Calculated properties

WTe2, sheet
functional: HSE06@PBE
remark: doubtful: the step to a band edge, which was taken from another method's bands, may not hold here
E_vac − E_CBM: 3.1 eV

MnSb2F12, sheet, -0.75% uniaxial strain in its plane, at right angles to a shortest lattice vector
functional: PBEsol
calculated band gap: 1.7 eV

orthorhombic TaSi (space group Cmmm)
functional: PET-OMAD-S (machine-learned potential)
mean atomic volume: 15 A^3/atom

orthorhombic SrAg₂ZrSe₄ (space group Cmm2)
functional: PBE
remark: doubtful
ε_∞ (isotropic average): 8.256

rhombohedral Ga₃Al₂N₅ (space group R3m), +1.5% biaxial (0001) strain at constant perpendicular cell length
functional: r²SCAN
conduction-band effective mass: 0.22 m₀

InS, sheet
functional: PBE0@PBE
calculated band gap: 3.5 eV

Cd3Hg2S2Te3 (space group Cm), +1.5% biaxial strain in the (001) plane
functional: PBE+D3(BJ)
strain energy: 1.678 meV atom⁻¹
avg. in-plane stress (+ = tension): 0.567 GPa

trigonal GaY₃N₄ (space group P3m1)
functional: GW (G₀W₀@PBE)
calculated E_g (direct): 1.857 eV

HfTiZr2O8 (space group I-42m), +3% biaxial strain in the (100) plane, other dimensions held
functional: PET-OMAD-S+D3(BJ) (machine-learned potential)
strain energy: 25.70 meV atom⁻¹
avg. in-plane stress (+ = tension): 11.84 GPa

monoclinic Mo₂Re₂S₅Se₃ (space group Pm), ε_[010] = +0.8%, uniaxial
functional: LDA
calculated band gap: 0.0 eV

orthorhombic HfGeW₂O₁₀ (space group Pmm2), -3% biaxial (001) strain at constant perpendicular cell length
functional: PBEsol
avg. in-plane stress (+ = tension): -14.33 GPa

rhombohedral ZnSnS₃ (space group R3̄), at the lattice parameters of CdSnS₃
functional: PBE+D3(BJ)
mean nearest-neighbour distance: 2.373 Å
average Zn-site bond length (3 nearest neighbors): 2.316 Å

orthorhombic HfZrNbN₃ (space group Imm2)
functional: vdW-DF-C09
formation energy from the elements: -2.0 eV atom⁻¹

monoclinic Ga₃AlO₆ (space group Cm), +3% biaxial (001) strain at constant perpendicular cell length
functional: mBJ
calculated band gap: 4.4 eV
measured: Al0.5Ga1.5O3 (alloy, monoclinic beta, C2/m): band gap = 5.15 eV (film, XPS energy loss onset)

trigonal lanthanum lutetium oxide (space group P3m1)
functional: PBE
remark: doubtful
conduction-band effective mass: 1.28 m₀

monoclinic Ge₂Sb₂S₅ (space group Cm)
functional: PBEsol
formation energy from the elements: -0.2 eV atom⁻¹

orthorhombic Ti₂NbCN₂ (space group Amm2), +0.5% equibiaxial strain in (100)
functional: PBEsol
D(E) averaged from about 0.4 eV below to about 0.4 eV above E_F: 0.373 states/eV per atom
strain energy: 1.044 meV atom⁻¹
avg. in-plane stress (+ = tension): 3.651 GPa

YSc2In2N5 (space group R-3m), +1.6% biaxial strain in the (0001) plane
functional: PET-OMAD-S (machine-learned potential)
strain energy: 7.484 meV atom⁻¹
avg. in-plane stress (+ = tension): 5.931 GPa

orthorhombic strontium magnesium fluoride (space group Cmc2₁)
functional: r2SCAN+D4
ε_∞ (isotropic average): 2.066
static refractive index n(0) averaged over directions: 1.437

tetragonal MgHgZn₂Te₄ (space group P4̄m2)
functional: PBE+D3
calculated band gap: 1.1 eV

TiTaSe4 (space group P-6m2)
functional: PET-OMat-S (machine-learned potential)
remark: doubtful: it includes the strain energy of another functional's geometry
formation energy from the elements: -0.9 eV atom⁻¹

rhombohedral Hf₂Ti₂C₃N (space group R3m)
functional: PBE
D(E) averaged from about 0.2 eV below to about 0.2 eV above E_F: 0.185 states/eV per atom

rhombohedral MnSnTi₂O₆ (space group R3)
functional: LDA
largest atomic spin magnetic moment: 4.678 μ_B

trigonal W₂SSe₃ (space group P3m1), -1.2% equibiaxial strain in (0001)
functional: rev-vdW-DF2
(0001) out-of-plane strain: 0.539 %